DFT results

Zn2STe (#156), -1.5% biaxial strain in the (11-20) plane
functional: PET-OMat-S (machine-learned potential)
average volume per atom: 24.4 Å^3/atom

sodium orthoantimonate (#217)
functional: PBE+D3(BJ)
average volume per atom: 13.5 Å^3/atom
observed: Na3SbO4 (P2/c): volume 12.21 Å³/atom (diffraction)

CuPt-type InGaP2, at 1.5 GPa
functional: PBEsol
average volume per atom: 22.3 Å^3/atom

GaN (P63/mmc)
functional: LDA
average volume per atom: 9.5 Å^3/atom
observed: GaN (P63mc): volume 11.52 Å³/atom (diffraction)

ZnGeCSe (#24), at 20 GPa
functional: PBEsol
average volume per atom: 14.4 Å^3/atom

calomel (mercurous chloride)
functional: rev-vdW-DF2
average volume per atom: 27.9 Å^3/atom
observed: volume 27.35 Å³/atom (diffraction)

8H-silicon carbide
functional: PET-OMAD-S (machine-learned potential)
average volume per atom: 10.3 Å^3/atom
observed: volume 10.34 Å³/atom (8-layer polytype, diffraction)

TaZrCN (#156)
functional: r2SCAN+D3(BJ)-ATM
average volume per atom: 11.8 Å^3/atom